How well do first-principles methods describe CeNi12B6 (Cmc21)?

Volume. Calculations give 10.06 Å³/atom with r2SCAN meta-GGA. Measurements give 10.35 Å³/atom (diffraction).